r²SCAN run on AgAu2Zn4 (space group R-3m, rhombohedral), using the Au2CuZn4 cell parameters finished: room-temperature resistivity = 7.7 uOhm cm
GGA-PBEsol run on CaSbY (space group P4/nmm, tetragonal), using the CaScSb cell parameters (remark: doubtful) finished: room-temperature resistivity = 148.8 uOhm cm
GGA-PBEsol run on N4NbTa2Ti (space group Pmm2, orthorhombic) finished: room-temperature resistivity = 25.2 uOhm cm
r²SCAN run on Al2CuPtRu2 (space group C2, monoclinic) finished: room-temperature resistivity = 28.7 uOhm cm
GGA-PBEsol run on AgAu2In (space group P4/mmm, tetragonal) (remark: doubtful) finished: room-temperature resistivity = 9.5 uOhm cm
GGA-PBEsol run on Sr2ZnIn3 (space group Cm), on the lattice of Sr2MgIn3 finished: room-temperature resistivity = 43.7 uOhm cm
GGA-PBEsol run on Ga2LaPt2Sr (space group P-3m1, trigonal) finished: room-temperature resistivity = 28.4 uOhm cm
GGA-PBEsol run on NiRuW2 (space group P4/mmm, tetragonal) finished: room-temperature resistivity = 13.4 uOhm cm
GGA-PBEsol run on TaW3B4 (space group Pmm2) finished: room-temperature resistivity = 12.9 uOhm cm
GGA-PBEsol run on AuCa4Ga (space group P4/mmm, tetragonal) finished: room-temperature resistivity = 21.5 uOhm cm
GGA-PBEsol run on RuB2-type osmium diboride, 1.5 GPa finished: room-temperature resistivity = 24.9 uOhm cm [measured: OsB2 (orthorhombic, Pmmn) at ambient pressure: resistivity = 36 μΩ cm (ceramic, 300 K, four-probe ac resistivity)]
GGA-PBEsol run on Ni2SiY2 (space group Immm, orthorhombic) finished: room-temperature resistivity = 43.1 uOhm cm
GGA-PBEsol run on TiRhCu4 (space group F-43m) finished: room-temperature resistivity = 30.1 uOhm cm
r²SCAN run on Ag4InSr (space group F-43m, cubic), using the SrPt4In cell parameters finished: room-temperature resistivity = 17.6 uOhm cm
r²SCAN run on Ag3PdTi4 (space group P4/mmm, tetragonal) finished: room-temperature resistivity = 40.5 uOhm cm
r²SCAN run on Cu6PtRh (space group P4/mmm, tetragonal) finished: room-temperature resistivity = 7.4 uOhm cm